Simulation summary

LDA predicts that half-Heusler NiSbTi has a DOS within ~0.2 eV of EF of 1.193 states/eV per atom and an average vF of 2.356 10⁵ m/s.
GGA-PBEsol predicts that Ir (under uniaxial strain of +2.4% in the [001] direction) has a DOS within ~0.2 eV of EF of 0.914 states/eV per atom, an average vF of 7.913 10⁵ m/s, a directionally averaged bare plasma frequency of 10.58 eV, a bare in-plane plasma frequency ωp,ab of 10.53 eV, an ωp ∥ c of 10.70 eV and a directionally averaged resistivity–mean free path product of 3.716 10⁻¹⁶ Ω m². Experiment gives Ir (Fm-3m) a product of resistivity and mean free path of 3.8 10⁻¹⁶ Ω m² (film, 295 K, by Fuchs' model, Fuchs-Sondheimer fit of resistivity against thickness).
GGA-PBEsol predicts that MoNb (P21/m) has a DOS within ~0.2 eV of EF of 0.621 states/eV per atom, an average vF of 6.552 10⁵ m/s, a Hill-averaged shear modulus GH of 82.60 GPa, a Hill-averaged Young's modulus of 221.3 GPa, a directionally averaged bare plasma frequency of 7.997 eV and a directionally averaged resistivity–mean free path product of 6.600 10⁻¹⁶ Ω m².
GGA-PBEsol predicts that CMoZr (I41md) (cell parameters taken from TiMoC) has a DOS within ~0.2 eV of EF of 0.523 states/eV per atom, a directionally averaged bare plasma frequency of 3.418 eV, a bare in-plane plasma frequency ωp,ab of 3.805 eV, an ωp ∥ c of 2.470 eV, a directionally averaged resistivity–mean free path product of 16.70 10⁻¹⁶ Ω m² and a product of resistivity and electron mean free path in the ab plane of 14.11 10⁻¹⁶ Ω m².
r²SCAN predicts that AlNbRu2 (Fm-3m) (under 3 GPa) has a DOS within ~0.2 eV of EF of 0.045 states/eV per atom.
revPBE gives Ba (Im-3m) (at 4.5 GPa) (remark: doubtful) a DOS within ~0.2 eV of EF of 1.123 states/eV per atom.
LDA predicts that antiperovskite BInSc3 (Pm-3m) has a DOS within ~0.2 eV of EF of 0.966 states/eV per atom.
PBE+D3(BJ) gives Ca2N (R-3m) ((0001) biaxial strain, ε = -0.75%) a DOS within ~0.2 eV of EF of 0.292 states/eV per atom and an average vF of 4.679 10⁵ m/s.
GGA-PBEsol predicts that B2 AlRu (Pm-3m) (under uniaxial strain of -1.6% in the [110] direction) has a DOS within ~0.2 eV of EF of 0.762 states/eV per atom, an average vF of 5.731 10⁵ m/s, a directionally averaged bare plasma frequency of 7.964 eV, a directionally averaged resistivity–mean free path product of 5.450 10⁻¹⁶ Ω m², a strain-induced change in total energy of 3.363 meV/atom and a uniaxial stress (tension positive) of -5.131 GPa.
LDA predicts that AlB2-type Si2Y has a DOS within ~0.2 eV of EF of 0.603 states/eV per atom and an average vF of 6.733 10⁵ m/s.
MS2 gives YHg2 (P6/mmm) (on the lattice of LaHg2) a DOS within ~0.2 eV of EF of 0.640 states/eV per atom and an average vF of 5.943 10⁵ m/s.
r²SCAN gives rocksalt SbSc a DOS within ~0.2 eV of EF of 0.145 states/eV per atom, a directionally averaged bare plasma frequency of 2.631 eV and a directionally averaged resistivity–mean free path product of 49.78 10⁻¹⁶ Ω m².